Simulation summary

Task: estimate the AM05 result for the neutral Cuᵢ defect in copper nickel iridium sulfide CuNiIrS₄ (Imma, no. 74) (supercell of 28 atoms).
Answer: density of states within about 0.4 eV of the Fermi level 0.486 states/eV per atom

Task: estimate the N12 result for the Bi_Sb defect in hafnium antimonide Hf₃Sb (P1, no. 1) (1 of 8 replaced).
Answer: density of states within about 0.4 eV of the Fermi level 0.726 states/eV per atom

Q: What does HISS give for intermetallic Sc₃Co₂In₄ (P6̄, no. 174)?
A: The density of states within about 0.4 eV of the Fermi level is 0.242 states/eV per atom, the spin polarisation near the Fermi level is 13.82 % and the largest spin moment on one atom is 1.401 μB.

Q: What does r2SCAN give for Pb substituting for Mg in BaMgAg (Pnma) (1 in 8)?
A: The density of states within about 0.4 eV of the Fermi level is 0.595 states/eV per atom.

Q: What does PBEsol give for a neutral Al vacancy in HfAuAl (P-6m2) (36-atom cell) (remark: doubtful)?
A: The density of states within about 0.4 eV of the Fermi level is 0.555 states/eV per atom.

In the lab, Cu2MnGeS4 (Pmn21) shows an ordered moment of 4.3 μB (for Mn, neutron diffraction).
Q: What does WC give for Cu₂MnGeS₄ (Fmm2, no. 42)?
A: The density of states within about 0.4 eV of the Fermi level is 0.124 states/eV per atom, the spin polarisation near the Fermi level is 20.49 % and the largest spin moment on one atom is 4.331 μB.

Task: estimate the PBEsol result for the scandium titanium tantalum nitride Sc₃Ti₂TaN₆ (C2/m, no. 12).
Answer: density of states within about 0.4 eV of the Fermi level 0.320 states/eV per atom

Q: What does PBEsol give for intermetallic La₅Cu₂Bi (I4/mcm, no. 140)?
A: The density of states within about 0.4 eV of the Fermi level is 1.274 states/eV per atom.